When ordered Mg₀.₆Hg₀.₁Zn₀.₃ in P6₃mc is calculated with DFT (r2SCAN), the ωp,mid/ωp,max (principal values) is 1, the planar-surface αs is 20 %, the visible light transmittance of a film 10 nm thick is 17 %, the quasi-static Q_LSPR (−ε1/ε2) at 300 nm is 2.62, the R at 300 nm is 80 % and the reflectance difference between polarizations at 300 nm is 1 points.
When C11b CuHf₂ is calculated with r2SCAN+rVV10, the average volume per atom is 18.3 Å³/atom. Experimentally, it has a volume of 18.64 Å³/atom (diffraction).
We ran DFT (r2SCAN) on Li2BaMo2O8 in C2/c and found that its K0 is 37 GPa.
We ran DFT (r2SCAN) on Ti₅SiSb₂ in I4/mcm and found that its mass density is 6.14 g/cm³, its energy relative to competing phases is -35 meV atom⁻¹, its cohesive energy of the solid is 4.85 eV/atom and its total DOS at the Fermi energy is 0.79 per eV per atom.
When Al₅LiS₈ in I4̄m2 is calculated with DFT (r2SCAN), the magnetic moment is 0.00 μ_B/atom.
When NiMgP₂O₇ in P1 is calculated with r2SCAN+U, the mass density is 3.64 g/cm³ and the energy relative to competing phases is 21 meV atom⁻¹.
When PbCd6O8 in Fm-3m is calculated with hybrid DFT (HSE06), the heat of formation is -0.98 eV/atom.
We ran G0W0 with spin-orbit coupling on BiLiS₂ in R3̄m and found that its theoretical bandgap is 1.47 eV.